Calculated properties

tetragonal Ca2LuPd7P3 (I-4m2) / r2SCAN / density of states within about 0.4 eV of the Fermi level: 0.341 states/eV per atom / shear modulus (Hill average): 46.21 GPa / Young's modulus (Hill average): 123.5 GPa / elastic constant C11: 182.5 GPa / elastic constant C12: 85.91 GPa / elastic constant C13: 102.7 GPa
monoclinic ordered PtS0.75Se0.75Te0.5 (Cm), +3.6% shear, axes [100] and [010] / LDA / density of states within about 0.4 eV of the Fermi level: 0.333 states/eV per atom
L10 CoPt, 120° spin-spiral state / LDA / density of states within about 0.4 eV of the Fermi level: 1.931 states/eV per atom / largest spin moment on one atom: 1.089 μB / energy relative to the parallel start: 147.5 meV per Co atom; vs experimental value: CoPt (P4/mmm): ordered moment 1.7 μB (for Co, on a powder)
tetragonal NbRu4Al3 (I41/amd) / r2SCAN / density of states within about 0.4 eV of the Fermi level: 0.525 states/eV per atom / energy relative to the P4/mmm order: 4.831 meV/atom
rhombohedral CrRuIrGa (R3m), uniaxially strained by +2% along [1-100], zero transverse strain / PBEsol (remark: doubtful: the average over energy may be far from the value at the Fermi level itself, and can even change the other way) / density of states within about 0.4 eV of the Fermi level: 0.533 states/eV per atom
hexagonal Sr3MnN3 (P63/m), NM calculation / mBEEF / density of states within about 0.4 eV of the Fermi level: 0.701 states/eV per atom
Zr3Bi2As (Cmcm), on the lattice of Zr3Bi2Sb / r2SCAN / density of states within about 0.4 eV of the Fermi level: 0.556 states/eV per atom / shear modulus (Hill average): 50.82 GPa / Young's modulus (Hill average): 124.8 GPa / Poisson's ratio (Hill average): 0.228 / longitudinal speed of sound in a polycrystal: 4.105 km/s / transverse speed of sound in a polycrystal: 2.437 km/s
monoclinic Nb2Sn3Te10 (C2/m) / r2SCAN / density of states within about 0.4 eV of the Fermi level: 0.466 states/eV per atom